Computed values

With LDA (VWN), we obtain for a sheet of 1T-TaSe2 (P-3m1) (1 layer) a computed band gap of 0.00 eV. Experimentally, bulk TaSe2 (P63/mmc) has a band gap of 0 eV (a metal, no gap).

Calculations on Si6SnC5 (P31m, No. 157) with r²SCAN yield a computed band gap of 0.95 eV.

With r²SCAN, we obtain for the (100) facet of MnP-type nickel monosilicide (thickness t = 5.2 Å) a computed band gap of 0.00 eV. In experiments on bulk NiSi (Pnma), the band gap is 0 eV (metallic, no gap).

Calculations on the (110) facet of LiMg2Pt (Fm-3m, No. 225) (thickness t = 11.3 Å) with LDA yield a computed band gap of 0.00 eV.

With vdW-DF-cx, we obtain for a two-dimensional crystal of MoSTe (P-3m1, No. 164) (1 layer thick) a computed band gap of 1.11 eV.

With GGA-PBEsol, we obtain for the (111) facet of Nb (columbium) (thickness t = 3.8 Å) a computed band gap of 0.00 eV. When bulk Nb (Im-3m) is measured, the band gap is 0 eV (a metal, no gap).

Calculations on the (110) facet of YSc2N3 (I4/mmm, No. 139) (thickness t = 4.6 Å) with AM05 yield a computed band gap of 0.26 eV.

With r²SCAN, we obtain for Sn2GeN4 (P21/m, No. 11) a computed band gap of 0.98 eV.

With rev-vdW-DF2, we obtain for PbC2O4 (lead(II) oxalate) (P-1, No. 2) a computed band gap of 2.68 eV.

With GGA-PBE, we obtain for SrHfZn2 (P4/mmm, No. 123) a computed band gap of 0.00 eV.

With HSE06@PBE, we obtain for the (100) facet of Cd3SSe2 (I-4m2, No. 119) (thickness t = 8.6 Å) a computed band gap of 2.21 eV.

Calculations on the (110) surface of Heusler TiAlRu2 (Fm-3m) (8.5 Å film) with r²SCAN yield a computed band gap of 0.00 eV.